When trigonal SnS2 (0001) with an orthorhombic WTe2 (001) overlayer is calculated with r²SCAN+rVV10 with HSE06 band edges (remark: this method failed a lab check: a barrier's change between two metals on one substrate), the ΦBn is 0.253 eV and the ΦBp is 2.03 eV.
We ran r²SCAN+rVV10 on a film of orthorhombic Cu3Sn (100) on hexagonal AlN (11-20) (remark: this method failed a lab check: work of separation) and found that its work of separation is 1.56 J m-2.
When PbHf2O6 in P42/mnm is calculated with DD-r²SCANH with spin-orbit coupling, the calculated band-gap energy is 3.92 eV.
When a film of rhombohedral CdCl2 (0001) on rhombohedral RbYS2 (11-20) is calculated with r²SCAN+rVV10, the work of separation is 0.215 J m-2, the shortest nearest-neighbor distance across the interface is 3.14 angstrom and the interfacial dipole energy is 0.0364 eV.
When a film of cubic ZnS (110) on rhombohedral CaCN2 (01-12) is calculated with r²SCAN+rVV10, the work of separation is 1.05 J m-2, the shortest nearest-neighbor distance across the interface is 2.16 angstrom and the interfacial dipole energy is 2.19 eV.
We ran r²SCAN+rVV10 with HSE06 band edges on a cubic Rb2O (111)/hexagonal Na3P (0001) heterostructure and found that its valence band offset ΔEv (positive if lower in Na3P) is -1.44 eV and its conduction band offset ΔEc (positive if lower in Na3P) is 0.146 eV.
We ran r²SCAN+rVV10 on P63mc CdSe(11-20) on P3121 Te(10-10) and found that its work of separation is 0.215 J m-2, its shortest nearest-neighbor distance across the interface is 3.32 angstrom and its interfacial dipole energy is 0.158 eV.
When a film of cubic TaC (100) on hexagonal BeO (11-20) is calculated with r²SCAN+rVV10 (remark: this method failed a lab check: work of separation), the work of separation is 2.41 J m-2.
We ran r²SCAN+rVV10 on a film of cubic V3Sn (100) on monoclinic Zn3Mo2O9 (10-2) (remark: this method failed a lab check: work of separation) and found that its work of separation is 2.03 J m-2.
As measured, NaMnAs (P4/nmm) has a density of 4.09 g/cm³ (Cu2Sb type, measured density). When NaMnAs in P4/nmm is calculated with r2SCAN meta-GGA, the D_calc is 4.14 g cm⁻³ and the atomisation energy per atom is 3.08 eV per atom.
In the lab, SiO2 (P3121) shows a volume of 12.56 Å³/atom (diffraction). When SiO2 in Pn-3m is calculated with r2SCAN meta-GGA, the volume is 9.0 Å^3/atom.
When an orthorhombic YCrO3 (001)/orthorhombic perovskite LaCrO3 (001) heterostructure, lattice match 2 is calculated with r²SCAN+rVV10 with HSE06 band edges, the valence band offset ΔEv (positive if lower in LaCrO3) is 0.180 eV and the conduction band offset ΔEc (positive if lower in LaCrO3) is 0.206 eV.
When Ti5SnN in C2/m, No. 12 is calculated with r2SCAN meta-GGA, the largest atomic magnetic moment is 0.64 Bohr magnetons, the volume magnetization μ0M is 0.00 T, the absolute spin polarisation at the Fermi level is 0.00 % and the energy of the lowest non-ferromagnetic order relative to the ferromagnetic state is -13 meV per magnetic atom.
We ran r²SCAN+rVV10 on Fm-3m Li2O(111) on P63/mmc CuAlO2(10-10) and found that its work of separation is 0.457 J m-2, its shortest nearest-neighbor distance across the interface is 2.02 angstrom and its interfacial dipole energy is -0.301 eV.
We ran r²SCAN+rVV10 with HSE06 band edges on hexagonal LiO (11-20) with a cubic AuZn (110) overlayer (remark: this method failed a lab check: a barrier's change between two metals on one substrate) and found that its ΦBn is 1.44 eV and its ΦBp is 2.92 eV.
We ran r²SCAN+rVV10 on a film of fcc Cu (110) on tetragonal GeO2 (110) (remark: this method failed a lab check: work of separation) and found that its work of separation is 1.44 J m-2.
We ran r²SCAN+rVV10 on CuZr5Te4 in P-6m2, No. 187 and found that its enthalpy of formation is -0.76 eV per atom.
We ran r2SCAN meta-GGA on Zr3Al in Pm-3m, No. 221 and found that its net magnetization is 0.00 Bohr magnetons per atom.
We ran r²SCAN+rVV10 with HSE06 band edges on P63/mmc CuAlO2(11-20) on R-3 MnTiO3(01-12) and found that its valence band offset ΔEv (positive if lower in MnTiO3) is 0.431 eV and its conduction band offset ΔEc (positive if lower in MnTiO3) is 0.578 eV.
We ran r²SCAN+rVV10 on a film of TiO2 (110) (P42/mnm) on cubic BaSnO3 (110), lattice match 2 and found that its work of separation is 1.05 J m-2, its shortest nearest-neighbor distance across the interface is 1.80 angstrom and its interfacial dipole energy is 1.40 eV.
We ran r²SCAN+rVV10 on a film of cubic Fe4N (110) on tetragonal CdZnTe2 (100) [zincblende (110)] (remark: this method failed a lab check: work of separation) and found that its work of separation is 1.91 J m-2.
When the junction between GeSn (Sn content 12.5%) and SiGe (Ge content 56.25%) on a (001) Si0.25Ge0.75 substrate is calculated with HSE06 + SOC, the conduction band offset ΔEc (positive if lower in Ge0.875Sn0.125) is -0.123 eV, the valence band offset ΔEv (positive if lower in Si0.4375Ge0.5625) is 0.638 eV and the calculated energy gap of Si0.4375Ge0.5625 is 0.855 eV.
We ran r²SCAN+rVV10 on a film of tetragonal Ba2SnO4 (001) on hexagonal SrIn2P2 (0001) and found that its work of separation is 0.485 J m-2, its shortest nearest-neighbor distance across the interface is 2.17 angstrom and its interfacial dipole energy is -2.97 eV.
We ran r²SCAN+rVV10 with HSE06 band edges on Bi2Se3 on WSi2N4 (remark: this method failed a lab check: barrier for holes) and found that its valence band offset ΔEv (positive if lower in Bi2Se3) is 0.631 eV.